Fe3Si (space group Fm-3m), uniaxially strained by -4.5% along [111] | PBEsol | atomic volume: 10.3 Å³ per atom [experimental value: unstrained Fe3Si (Fm-3m): volume = 11.34 Å³/atom (diffraction)]
Pt2CoPdNi4Si4 (space group Amm2), -0.5% (001) biaxial strain | HSE06 | atomic volume: 12.0 Å³ per atom
ordered Cd0.4Hg0.6Se0.4Te0.2S0.4 (space group Pm), external pressure of 3 GPa | PBEsol | atomic volume: 26.8 Å³ per atom
VCuZn2 (space group P4/mmm) | PBEsol (remark: not the ground state) | atomic volume: 13.0 Å³ per atom
WMo2S2Se2Te2 (space group P3m1), -1% (0001) biaxial strain | r²SCAN+D3(BJ) | atomic volume: 21.3 Å³ per atom
Ge2N2O (space group Imm2), +1% (100) biaxial strain | LDA | atomic volume: 13.5 Å³ per atom [experimental value: unstrained Ge2N2O (Cmc21): volume = 13.68 Å³/atom (diffraction)]
Ta3MoCo3Al (space group P-6m2) | r2SCAN | atomic volume: 14.6 Å³ per atom
Pt5ZnSi (space group P4/mmm) | SG4 | atomic volume: 14.9 Å³ per atom
Ni4FeAl5 (space group P4/mmm) | MACE-MPA-0 (machine-learned potential) | atomic volume: 11.9 Å³ per atom
KLiCrO4 (space group I-4) | PBEsol | atomic volume: 17.3 Å³ per atom [experimental value: KLiCrO4 (Pna21): volume = 15.01 Å³/atom (diffraction)]
NaLi2MoF6 (space group R-3) | WC | atomic volume: 12.2 Å³ per atom
Sn6Si3C (space group I-4m2) | PBEsol | atomic volume: 25.8 Å³ per atom
KGeP (space group R3m) | PET-OMat-S (machine-learned potential) | atomic volume: 26.0 Å³ per atom
Rh7Tl (space group Fm-3m) | r²SCAN+SOC | atomic volume: 14.6 Å³ per atom
ordered In0.8Al0.2P (space group I-4m2) | PBEsol | atomic volume: 24.3 Å³ per atom
Gd2ScO2 (space group I4/mmm) | PET-OMat-S (machine-learned potential) | atomic volume: 24.5 Å³ per atom
MAX-phase Nb2GaC, uniaxially strained by -0.5% along [0001] | BEEF-vdW | atomic volume: 14.6 Å³ per atom
K2TiN2 (space group P-3m1), -1.2% (0001) biaxial strain | r2SCAN | atomic volume: 18.1 Å³ per atom
SO3 (space group P21/c), uniaxially strained by +1% along [001] | rev-vdW-DF2 | atomic volume: 13.2 Å³ per atom [experimental value: unstrained SO3 (P21/c): volume = 13.78 Å³/atom (diffraction)]
rock-salt GaP (space group Fm-3m) | PET-OMAD-S (machine-learned potential) | atomic volume: 16.5 Å³ per atom [experimental value: GaP (F-43m): volume = 20.24 Å³/atom (diffraction)]
ScTaZn4 (space group P63mc) | HSE06 | atomic volume: 15.9 Å³ per atom
Ni4Au2Ag3 (space group C2/m) | HSE06 (remark: doubtful) | atomic volume: 15.3 Å³ per atom
Nb3SnC (space group Cmcm) | PBEsol | atomic volume: 15.9 Å³ per atom
LaRu2FeO6 (space group R3), +1.2% biaxial strain in the (0001) plane | PBEsol (remark: doubtful) | atomic volume: 11.3 Å³ per atom
Ge (space group R-3m) | vdW-DF3-opt2 | atomic volume: 19.6 Å³ per atom [experimental value: Ge (Fd-3m): volume = 22.63 Å³/atom (298 K, diffraction)]
ordered Ta2.5Nb1.5N3 (space group C2/m) | PBEsol | atomic volume: 11.6 Å³ per atom
U3ReO12 (space group Im-3m), +0.75% biaxial strain in the (110) plane | PBEsol | atomic volume: 16.7 Å³ per atom
Ca2PbBiO6 (space group R3), -1% (10-10) biaxial strain | MACE-MPA-0 (machine-learned potential) | atomic volume: 14.8 Å³ per atom
In4NP2As (space group Pm) | PET-OMat-S (machine-learned potential) | atomic volume: 24.2 Å³ per atom
Fe2Pd3Ni3 (space group Pmmm), -2% (001) biaxial strain | MACE-MPA-0 (machine-learned potential) | atomic volume: 12.8 Å³ per atom
AuTlI4 (space group C2/m) | HSE06 | atomic volume: 45.7 Å³ per atom
CuNiO2 (space group C2/m), spins parallel | PBEsol | atomic volume: 9.3 Å³ per atom